DFT results

According to r²SCAN+rVV10, La3TaSb5 (P63/mcm) has a volume of 28 Å³ per atom.
According to r²SCAN+rVV10, Sr2GeS4 (P21) has a volume of 25 Å³ per atom.
Measurements on PbTeO3 (C2/c) find a volume of 17.79 Å³/atom (diffraction). At the PBE level, PbTeO3 (lead tellurite) (P21/m) shows a volume of 19 Å³ per atom.
In experiments on PbO (P4/nmm), the volume is 19.68 Å³/atom (77 K, diffraction). At the PBE level, PbO (lead(II) oxide) (R-3) shows a volume of 26 Å³ per atom.
According to r²SCAN+rVV10, KLaSe2 (P63/mmc) has a volume of 32 Å³ per atom.
According to r2SCAN, Ta2W (I4/mmm) has a volume of 17 Å³ per atom.
When KMo3O9 (C2/m) is measured, the volume is 13.59 Å³/atom (diffraction). At the r²SCAN+rVV10 level, KMo3O9 (Cm) shows a volume of 12 Å³ per atom.
According to r2SCAN, TlLaO2 (R-3m) has a volume of 19 Å³ per atom.
At the r²SCAN+rVV10 level, Sn3Se2S4 (C2/m) shows a volume of 24 Å³ per atom.
At the optB86b-vdW level, Rb2TlSn3I9 (P4/mmm) shows a volume of 46 Å³ per atom.
According to r2SCAN, KCdScTe3 (Cmmm) has a volume of 34 Å³ per atom.
At the r²SCAN+rVV10 level, TaNS (R-3m) shows a volume of 15 Å³ per atom.